Benchmark for CaTi2O4 (Cmcm)

Volume: calculated: SevenNet-l3i5 (machine-learned potential) 10.95 Å³/atom; PBEsol 10.49 Å³/atom; r2SCAN 10.68 Å³/atom; HSE06 10.73 Å³/atom; r2SCAN+U 11.06 Å³/atom; PET-OMat-S (machine-learned potential) 10.94 Å³/atom; r2SCAN+rVV10 10.6 Å³/atom; MACE-MPA-0 (machine-learned potential) 11.02 Å³/atom; HISS 10.64 Å³/atom; r2SCAN+U+rVV10 10.97 Å³/atom; SOGGA11 10.97 Å³/atom; PBE 10.91 Å³/atom; revPBE 11.16 Å³/atom; PET-MAD-S 1.6 (machine-learned potential) 10.71 Å³/atom | experiment: 10.87 Å³/atom (diffraction)